Simulation summary

When the point defect Va_Al[0] (next to 8 Al, 2 Mo and 2 Ti) in intermetallic TiWMoAl9 (#42) (relative to the pure elements, supercell of 36 atoms) is calculated with DFT-r2SCAN, the E_form is 1.45 eV. When the (11-20) intermetallic Hf2NiCu3Al2 surface (#156) (film 8.3 angstroms in thickness) is calculated with r2SCAN+rVV10 (remark: doubtful: it includes the strain energy of another functional's geometry), the surface energy γ is 2.36 J m-2. We ran GFN1-xTB (tight binding) on Al5GaP4As2 (Cm) and found that its volume is 21.6 Å³/atom. When the point defect Va_B[0] in YSrBS4 (#11) (supercell of 28 atoms) is calculated with PBE0 (remark: doubtful: the moment doesn't fit the electron count, so bands are partly filled on this k-mesh), the computed widest DOS gap near the Fermi level E_F is 2.515 eV, the computed energy separation between the highest filled and lowest empty states is 0.000 eV, the M_tot per cell is 0.750 μ_B and the maximum atom-resolved spin moment is 0.301 μ_B. We ran SevenNet-0 (machine-learned potential) on intermetallic PdNi5 (#164) and found that its heat of formation is 0.07 eV atom⁻¹. When the (010) surface of K2AgAuS2 (potassium silver gold sulfide) (#12) (film 6.3 angstroms in thickness) is calculated with PET-MAD-S 1.6 (machine-learned potential), the surface energy γ is 0.20 J m-2. When the (001) surface of BaSiO3 (P212121) (18.7 Å film) is calculated with DFT-PBEsol, the surface energy γ is 0.43 J m-2. We ran DFT-r2SCAN on CaS2 (calcium disulphide) (#71) and found that its shear modulus (VRH average) is 15.18 GPa, its modulus of elasticity (Hill average) is 41.32 GPa, its polycrystalline Poisson's ratio ν (Hill average) is 0.361, its isotropic aggregate V_P is 5.325 km s⁻¹, its transverse wave speed c_T in a polycrystalline solid is 2.487 km s⁻¹ and its θ_D from elastic constants is 291.1 K. We ran vdW-DF on the (110) intermetallic La2YNi surface (#99) (film 4.9 angstroms in thickness) (remark: doubtful) and found that its D(E) averaged from about 0.2 eV below to about 0.2 eV above E_F is 1.087 states/eV per atom. We ran mBJ on Be substituting for Al (next to 2 As and 2 Sb) in InAl4As3Sb2 (C2) (1 in 12) and found that its computed widest DOS gap near the Fermi level E_F is 1.745 eV and its computed energy separation between the highest filled and lowest empty states is 0.000 eV. When intermetallic NiFe (#141) is calculated with DFT-r2SCAN, the volume is 11.3 Å³/atom. Experiment gives NiFe (P4/mmm) a volume of 11.49 Å³/atom (diffraction). We ran mBEEF on the point defect Re_Ti in B1 titanium(IV) carbide (6.25% Re-doped) and found that its D(E) averaged from about 0.4 eV below to about 0.4 eV above E_F is 0.258 states/eV per atom. When the point defect Va_Zn[0] (site 2 of 3) in Zn3Cd3S2Se4 (#6) (supercell of 24 atoms) is calculated with DFT-r2SCAN, the average nearest-neighbor outward relaxation at the defect site is -0.079 Å and the largest displacement magnitude among host-lattice atoms is 0.181 Å. We ran rev-vdW-DF2 on SnZrS3Se (#8) and found that its volume is 24.0 Å³/atom. We ran DFT-r2SCAN on the point defect Co_Ni (6-fold site) in Ti4Ni7Ge6 (titanium nickel germanide) (#229) (sublattice concentration 1/14) and found that its D(E) averaged from about 0.4 eV below to about 0.4 eV above E_F is 0.856 states/eV per atom. We ran DFT-PBEsol on the (100) surface of ScIn2AlN4 (I-4) (4.8 Å film) and found that its electron affinity is 3.83 eV. We ran r2SCAN+SOC on the point defect Sb_Ga[0] (site 1 of 3) in InGa3Al2Sb6 (indium gallium aluminum antimonide) (#5) (relative to the pure elements, supercell of 36 atoms) (remark: doubtful: it includes the strain energy of another functional's geometry) and found that its E_form is 1.94 eV. When intermetallic Fe4PdNi7 (#2) is calculated with DFT-HSE06, the computed bandgap energy is 0.00 eV. When the (100) intermetallic AgCu2Al surface (#59) (film 6.4 angstroms in thickness) is calculated with DFT-r2SCAN, the average nearest-neighbour interatomic distance is 2.622 Å, the height difference between the highest and lowest nuclei in the film is 4.551 Å and the shortest interatomic contact is 2.592 Å. We ran N12-SX on Ga5P2As2Sb (C2) and found that its computed widest DOS gap near the Fermi level E_F is 1.787 eV and its computed energy separation between the highest filled and lowest empty states is 1.787 eV. We ran DD-r2SCANH on Ge substituting for Cd in wurtzite CdSe (P63mc) (1 in 18) (remark: doubtful: the step to a band edge, which was taken from another method's bands, may not hold here) and found that its computed widest DOS gap near the Fermi level E_F is 1.480 eV and its computed energy separation between the highest filled and lowest empty states is 1.480 eV. In experiments on undoped CdSe (hexagonal, P63mc), the band gap is 1.7 eV. When the point defect Mn_Te[0] in NiMnSTe (#160) (supercell of 28 atoms) is calculated with rVV10, the D(E) averaged from about 0.4 eV below to about 0.4 eV above E_F is 0.548 states/eV per atom, the spin polarization near the Fermi level is 44.83 %, the M_tot per cell is 30.01 μ_B and the maximum atom-resolved spin moment is 4.131 μ_B. When a two-dimensional (2D) nanosheet of YGaI4 (yttrium gallium iodide) (#12) (3L) is calculated with rVV10, the harmonic mean of the directional hole effective masses is 0.517 mₑ. We ran DFT-PBEsol on a neutral As vacancy in ThAsS (P4/nmm) (24-atom cell) (remark: doubtful) and found that its D(E) averaged from about 0.4 eV below to about 0.4 eV above E_F is 0.433 states/eV per atom. We ran DFT-PBEsol on the point defect Mn_Fe (next to 4 Fe and 4 Ni) in intermetallic Fe6Co2PtNi (#99) (4.17% Mn-doped) and found that its D(E) averaged from about 0.4 eV below to about 0.4 eV above E_F is 0.914 states/eV per atom, its spin polarization near the Fermi level is -36.76 %, its M_tot per cell is 81.46 μ_B and its maximum atom-resolved spin moment is 2.921 μ_B. When Li substituting for Ag in Ag4In (I4/m) (6.25% Li) is calculated with DFT-r2SCAN (remark: doubtful), the D(E) averaged from about 0.4 eV below to about 0.4 eV above E_F is 0.254 states/eV per atom. We ran HSE06+D3(BJ) on the point defect In_Nb in Ta2NbMoSe8 (tantalum niobium molybdenum selenide) (#187) (sublattice concentration 1/4) (remark: doubtful: the cells may differ in a second way, such as a distortion that only some of them made, so their differences needn't come from the stated change) and found that its D(E) averaged from about 0.4 eV below to about 0.4 eV above E_F is 0.304 states/eV per atom. When CsAuTe (cesium gold telluride) (#51) is calculated with PBEsol+D3(BJ), the computed bandgap energy is 1.21 eV. We ran optB88-vdW on the (100) surface of BaCaZnP2 (Cmc21) (6.3 Å film) and found that its electron affinity is 3.12 eV. We ran DFT (LDA) on Cs3AlGa2Bi3H3 (R3) (remark: doubtful: the gap is so narrow that the bands may be inverted) and found that its electron effective mass m* is 0.02 mₑ. When the point defect Va_Ni[0] (site 1 of 4) in intermetallic Fe2Ni9Zn (#123) (relative to the pure elements, supercell of 48 atoms) is calculated with DFT-r2SCAN, the E_form is 1.46 eV. We ran DFT-r2SCAN on intermetallic Ba3Pb5 (#63) and found that its heat of formation is -0.69 eV atom⁻¹.